DFT results

Formula & Space group & System & observed & Method & Remark & Bulk modulus K [GPa] \\
\hline
IrNi2Sn & P4/mmm & - & - & PET-OMat-S (machine-learned potential) & - & 189 \\
tetragonal Cu$_{4}$Ag$_{5}$ & I4/mmm, no. 139 & - & - & EAM (force field) & - & 118 \\
BaGa2GeO6 & R-3 & - & - & PBEsol & - & 112 \\
tetragonal cadmium aluminate & P-42m, no. 111 & fixed CdGa$_{2}$O$_{4}$ cell & - & r²SCAN & - & 87 \\
Sr2ZnAg4Ga3 & P-4m2 & - & - & PET-OMAD-S (machine-learned potential) & - & 61 \\
monoclinic Al$_{5}$Ga$_{3}$N$_{4}$As$_{4}$ & Cm, no. 8 & - & - & PBEsol & - & 96 \\
hexagonal tantalum monocarbide & P6$_{3}$/mmc, no. 194 & initial structure: wurtzite & TaC (Fm-3m): bulk modulus 330 GPa & PBEsol & - & 270 \\
RePd6Au2 & C2/m & - & - & MACE-MPA-0 (machine-learned potential) & - & 176 \\
alpha-tin monoselenide & Pnma, no. 62 & - & bulk modulus 39.8 GPa (GeS-type orthorhombic (Phase I), powder, 300 K, EOS fit to synchrotron XRD P-V data) & LDA & - & 41 \\
tetragonal CuAl$_{2}$NSe$_{2}$ & I-4m2, no. 119 & - & - & PET-MAD-S 1.6 (machine-learned potential) & - & 103 \\
rhombohedral Zr$_{2}$RuCo & R-3m, no. 166 & - & - & PET-OMat-S (machine-learned potential) & not the ground state & 157 \\
tetragonal Al$_{3}$PAs$_{2}$ & I-4m2, no. 119 & - & - & PET-OMat-S (machine-learned potential) & - & 72 \\
Mn3Co4Si & P4/mmm & - & - & SevenNet-l3i5 (machine-learned potential) & doubtful: it relaxed to a cell whose proportions differ from the given one's by over 8% & 162 \\
tetragonal Ta$_{2}$W$_{2}$Co & I4/mmm, no. 139 & fixed Ta$_{2}$W$_{2}$Ru cell & - & PBEsol & - & 216 \\
tetragonal Ta$_{4}$NbW$_{5}$ & P4/mmm, no. 123 & - & - & PBEsol & - & 261 \\
LiNaBi2Te4 & P2/m & - & - & PBEsol & - & 31 \\
tetragonal TaPd$_{8}$ & I4/mmm, no. 139 & - & - & EAM (force field) & - & 169 \\
tetragonal NbW$_{4}$ & I4/m, no. 87 & - & - & PBEsol & - & 293 \\
monoclinic Ir$_{2}$As$_{3}$N & P2$_{1}$, no. 4 & - & - & SevenNet-l3i5 (machine-learned potential) & doubtful: it relaxed to a cell whose proportions differ from the given one's by over 8% & 132 \\
rhombohedral BiAlO$_{3}$ & R3c, no. 161 & - & - & r²SCAN & - & 140 \\
SrGeBr6 & Fm-3m & - & - & r²SCAN & - & 20 \\
yavapaiite-type SrGeP$_{2}$O$_{8}$ & C2/m, no. 12 & - & - & r²SCAN & - & 88 \\
hexagonal Cr$_{3}$AlN$_{2}$ & P6$_{3}$/mmc, no. 194 & - & - & PBEsol & - & 220 \\
monoclinic cuprous telluride & P2$_{1}$/c, no. 14 & - & - & rVV10 & - & 63 \\
cubic LuIn$_{3}$ & Pm-3m, no. 221 & - & - & SevenNet-l3i5 (machine-learned potential) & - & 53 \\
AgSnBi & P-43m & - & - & PBEsol & - & 66 \\
tetragonal LaBi$_{2}$O$_{4}$I & P4/mmm, no. 123 & - & - & PBEsol & - & 67 \\
triclinic PCl$_{2}$ & P-1, no. 2 & - & - & PET-OMAD-S+D3(BJ) (machine-learned potential) & - & 11 \\
hexagonal plutonium monoantimonide & P6$_{3}$/mmc, no. 194 & - & PuSb (Fm-3m): bulk modulus 68 GPa & PBEsol & - & 58 \\
tetragonal CoNi$_{2}$Hg & P4/mmm, no. 123 & fixed CoNi$_{2}$Zn cell & - & r²SCAN & - & 360 \\
monoclinic Pb$_{2}$SrCaS$_{4}$ & P2/m, no. 10 & - & - & PET-MAD-S 1.6 (machine-learned potential) & - & 55 \\
EuCa2Sn4 & Immm & - & - & MACE-MPA-0 (machine-learned potential) & - & 36 \\